Computed values

Compound	Space group	System	Method	Remark	Result	lab value
zircon-type scandium(III) phosphate	I4₁/amd, no. 141	+0.75% uniaxial strain along [110]	PET-MAD-S 1.6 (machine-learned potential)	-	strain energy Es 0.216 meV per atom; σ (uniaxial, tension positive) 0.849 GPa	-
elemental lead	Fm-3m, no. 225	-	PBEsol	-	volume 29.9 Å^3/atom	volume 30.32 Å³/atom (diffraction)
indium gallium antimonide InGaSb₂	P3m1, no. 156	-	LDA	doubtful	density of electronic states g(E) within roughly 0.2 eV on either side of the Fermi level 0.026 states/eV per atom	-
barium hexafluorostannate	R-3, no. 148	-	PBEsol	-	electron effective mass m* 0.62 m₀	-
magnesium zinc oxide MgZn₇O₈	Pm, no. 6	+1.6% uniaxial strain along [010], other dimensions held	LDA	-	mh* (harmonic average over directions) 0.543 m₀	-
magnesium zirconium titanium sulfide Mg₂ZrTiS₆	R3, no. 146	-1% uniaxial strain along [11-20]	PBE	-	minimum optical phonon frequency ω_min at the Γ point (imaginary modes negative) 90.14 cm⁻¹	-
SrAgOF	P4/nmm, no. 129	-	PBE0@PBE	-	calculated lowest direct bandgap 2.258 eV	-
indium sesquitelluride	-	ultrathin sheet	PBE+D3	-	VBM depth below vacuum 4.81 eV	-
Co₄GeSi₃	R3, no. 146	-	GFN1-xTB (tight binding)	without LO-TO splitting	highest phonon wavenumber at q = 0 (without LO–TO splitting) 411 cm⁻¹	-
delta-WN	P-6m2	-1.2% biaxial strain in the (0001) plane	PET-MAD-S 1.6 (machine-learned potential)	-	strain energy Es 5.506 meV per atom; mean biaxial stress (tension positive) -7.564 GPa	-
W₂SSe₃	-	ultrathin sheet	RPBE	doubtful	conduction band minimum below the vacuum level 3.19 eV	-
magnesium zinc oxide MgZn₄O₅	C2/m, no. 12	-	r2SCAN	-	shortest Zn nearest-neighbour distance 2.124 Å; longest Zn bond length in the first coordination shell 2.143 Å	-
yellow indium triiodide	-	+3% biaxial strain in the (001) plane, other dimensions held	HSE06@PBE	-	calculated band gap Eg 3.13 eV	unstrained InI3 (P21/c): band gap 2.71 eV (powder, diffuse reflectance)
tungsten molybdenum oxide W₃MoO₁₂	R-3, no. 148	+2% biaxial strain in the (11-20) plane	PET-OMAD-S (machine-learned potential)	-	volume 13.9 Å^3/atom	-
H₂Mg₂SiO₅	Imm2, no. 44	-	HSE06@PBE	-	calculated lowest direct bandgap 6.486 eV	-
zinc monoselenide	P6₄22, no. 181	-	LDA	-	calculated lowest direct bandgap 0.722 eV	ZnSe (F-43m): band gap 2.7 eV (p-type)
chromium molybdenum nitride CrMoN₂	Pmm2, no. 25	+1% biaxial strain in the (001) plane	PBE	-	a-axis lattice constant 2.758 Å; lattice parameter b 2.822 Å; lattice parameter c 4.783 Å; density 7.849 g/cm³; mean nearest-neighbour distance 2.104 Å; shortest Cr nearest-neighbour distance 2.091 Å	-
Zr-Ag compound Zr₂Ag	I4/mmm, no. 139	at 1.5 GPa	rev-vdW-DF2	-	minimum optical phonon frequency ω_min at the Γ point (imaginary modes negative) 119.3 cm⁻¹	-
SiO2	P6222	+1.5% biaxial strain in the (10-10) plane	Vashishta (force field)	-	strain energy Es 1.747 meV per atom; mean biaxial stress (tension positive) 1.362 GPa	-
Au2In	Amm2	-	vdW-DF	-	E_form -0.06 eV atom⁻¹	-
cubic strontium zirconium trioxide	-	-	PBE	-	calculated band gap Eg 3.33 eV	-
vacancy-ordered double perovskite Rb2TeCl6	Fm-3m	-	PBE0@PBE	-	calculated lowest direct bandgap 4.343 eV	-
Sn₂STe	Pm, no. 6	-1.5% biaxial strain in the (010) plane	PBEsol	-	volume 28.4 Å^3/atom	-
Ba2TiSnO6	P4/mmm	+1.5% uniaxial strain along [100], other dimensions held	PBEsol	doubtful	electron effective mass m* 0.67 m₀	-